First-principles data

Formula; Space group; System; Method; Remark; Result; measured
cubic rubidium hexaiodostannate; -; biaxially strained by +2.4% in the (001) plane; GGA-PBE; -; "density ρ 4.096 g/cm3; mean nearest-neighbor separation 3.190 Å; shortest I–neighbor distance in the first coordination shell 2.892 Å; longest I–neighbour distance in the first coordination sphere 2.914 Å; relative change in the (001) interplanar spacing -3.022 %"; -
Ru5NiGe3Si3; Imm2; -; PET-OMAD-S (machine-learned potential); -; mean atomic volume 12.7 Å^3/atom; -
SnSi7C8; Cm; -; MACE-MPA-0+D3(BJ) (machine-learned potential); -; ΔHf -0.16 eV per atom; -
Pb3SnS4; P4/mmm; -; DFT-LDA; -; ΔHf -0.58 eV per atom; -
PTO; Amm2; -; GGA-PBE; -; longest Pb–neighbour distance in the first coordination sphere 2.619 Å; -
SnZn3S4; Pm; -; DFT-LDA; doubtful: it relaxed to a cell whose proportions differ from the given one's by over 8%; ΔHf -0.60 eV per atom; -
Mg2SSe; P-4m2; -0.5% strain applied along the [110] axis; WC; -; mean atomic volume 24.3 Å^3/atom; -
hafnium carbide; P63/mmc; at p = 10 GPa; GGA-PBEsol; -; mean atomic volume 12.5 Å^3/atom; -
TaWN2; Pmm2; +3% equibiaxial strain in (100), other strain components zero; r²SCAN; -; "average DOS within approximately ±0.2 eV of the Fermi level 0.419 states/eV per atom; average vF 4.719 10⁵ m/s"; -
Mg2SnSiO6; R3; biaxially strained by +3% in the (0001) plane; PBE0; -; computed direct band gap 5.278 eV; -
HfGeO4; P2/c; -; GGA-PBE; doubtful; "a 4.807 Å; length of lattice vector b 5.325 Å; conventional unit-cell parameter β 96.73 degrees"; -
C2GeSi5; Cm; -; PET-OMat-S (machine-learned potential); -; ΔHf 0.41 eV per atom; -
yttrium scandate; R-3c; -; GGA-PBE; -; lowest optical phonon frequency at Γ (imaginary shown as negative) -171.0 cm-1; -
Sc6InB2Sb; P4/mmm; -; GGA-PBE; doubtful: it includes the strain energy of another functional's geometry; ΔHf -0.58 eV per atom; -
InBSb2; R3m; -; PET-OMat-S (machine-learned potential); -; "modulus of rigidity (Hill average) 15.66 GPa; VRH Young's modulus 42.16 GPa; elastic stiffness constant C11 57.85 GPa; elastic stiffness constant C12 25.19 GPa; elastic stiffness constant C13 50.98 GPa; elastic stiffness constant C33 99.28 GPa"; -
LiNb2AgO6; R32; -1% strain applied along the [0001] axis; GGA-PBEsol; -; "strain energy Es 0.684 meV per atom; σ (uniaxial, tension positive) -1.735 GPa"; -
Mo4InSe8; F-43m; -; MACE-MPA-0 (machine-learned potential); without LO-TO splitting; highest Γ-point phonon frequency 291 cm-1; -
NiCu3Al4; Pmmm; +2.4% strain applied along the [100] axis; GGA-PBEsol; doubtful; strain energy Es 1.834 meV per atom; -
Ag3Ni3Sn2; P-6m2; -; MACE-MPA-0 (machine-learned potential); -; lowest optical phonon frequency at Γ (imaginary shown as negative) 68.59 cm-1; -
NbZr3O8; R-3m; -; r²SCAN; doubtful; average DOS within approximately ±0.4 eV of the Fermi level 0.319 states/eV per atom; -
dinickel germanide; P63/mmc; at p = 10 GPa; rVV10; -; average DOS within approximately ±0.2 eV of the Fermi level 0.574 states/eV per atom; -
boron nitride; P-6m2; -; rev-vdW-DF2; without LO-TO splitting; highest Γ-point phonon frequency 1350 cm-1; BN (hexagonal, AA' stacking, P63/mmc): highest zone-centre phonon = 1366 cm⁻¹ (Raman spectroscopy)
GeSi3O8; P-4; -; MACE-MPA-0 (machine-learned potential); -; ΔHf -2.68 eV per atom; -
RbKCl2; P4/mmm; -2.4% strain applied along the [001] axis; PBE+SOC; -; "strain energy Es 2.435 meV per atom; σ (uniaxial, tension positive) -1.106 GPa"; -